crystal & space group & system & theory & average volume per atom [Å³ per atom] & lab value \\
\hline
MoAl & Cmcm, orthorhombic & - & GGA-PBEsol & 14.9 & - \\
Zn2Si2PAs3 & C2 & +1% biaxial strain in the (001) plane & GGA-PBEsol & 20.9 & - \\
GaAl2PAs2 & I-4m2, tetragonal & - & PET-OMat-S (machine-learned potential) & 22.7 & - \\
HgZn3SeTe3 & P3m1, trigonal & - & MS0 & 28.4 & - \\
NaSrInF6 & P312, trigonal & under 5 GPa & GGA-PBEsol & 14.6 & - \\
Sr2Zn2In2Al3Ga & C2 & - & r²SCAN+rVV10 & 22.2 & - \\
TiAgGa2 & P4/mmm, tetragonal & - & HSE & 16.0 & - \\
roquesite (CuInS2) & - & - & r²SCAN & 21.2 & volume 21.04 Å³/atom (diffraction) \\